r2SCAN gives O3-type NaCrS2 (R-3m) a highest spin magnetic moment among all atomic sites of 2.818 μB. Experiment gives it an ordered moment of 3 μB (O3-type layered, rhombohedral, for Cr, quoted experimental value).